DFT results

Formula & Symmetry & Case & Method & Result & lab value \\
\hline
Cu2Sb & P4/nmm & no spin & r2SCAN+rVV10 & volume per atom 15.9 Å3/atom & Cu2Sb (P4/nmm): volume 16.28 Å³/atom (diffraction) \\
MgZn3S4 (magnesium zinc sulfide) & R-3m & - & r2SCAN meta-GGA & enthalpy of formation -0.91 eV atom⁻¹ & - \\
Ti3VRu4Os4Ge4 & P-43m & - & DFT (PBEsol) & maximum atomic magnetic moment μ_max 0.83 μ_B; magnetic polarization J 0.05 T; modulus of the electron spin polarization P(E_F) 71 %; energy change from FM to the most stable non-FM ordering 10 meV per magnetic atom & - \\
CaCuMn2Tc4O12 & Immm & - & r2SCAN+U & maximum atomic magnetic moment μ_max 4.15 μ_B; magnetic polarization J 0.00 T; energy change from FM to the most stable non-FM ordering -131 meV per magnetic atom & - \\
BiZn2Mn2GaTe4 & Imm2 & - & r2SCAN+rVV10 & magnetic moment per atom 0.00 Bohr magnetons per atom & - \\
FePtInO5 & P21 & - & r2SCAN+U & calculated energy band gap 1.82 eV & - \\
Hf2Si3 & Pmmn & - & r2SCAN meta-GGA & enthalpy of formation -0.68 eV atom⁻¹ & - \\
WMoTe4 (tungsten molybdenum telluride) & P-6m2 & - & r2SCAN meta-GGA & magnetic moment per atom 0.00 Bohr magnetons per atom & - \\